[DFT (r2SCAN)] BaAl2O4 in P6322: net magnetic moment μ = 0.0 Bohr magnetons per atom
[DFT (r2SCAN)] Mg2NiCo2Se5 in P-4m2: net magnetic moment μ = 0.0 Bohr magnetons per atom
[DFT (r2SCAN)] TiFe2Be in Fm-3m (remark: the magnetic order is undecided): net magnetic moment μ = 0.5 Bohr magnetons per atom
[PBE+U] CuNi3O4 in P4/nmm: net magnetic moment μ = 0.0 Bohr magnetons per atom
[DFT (r2SCAN)] Co2MnGe in Fm-3m: net magnetic moment μ = 1.3 Bohr magnetons per atom; vs experimental value: saturation moment per atom = 1.278 μB (saturation magnetisation)
[r2SCAN+U] K2NiF4-type La2NiO4: net magnetic moment μ = 0.0 Bohr magnetons per atom
[r2SCAN+U] RbFe2F6 in P42/mmc: net magnetic moment μ = 0.0 Bohr magnetons per atom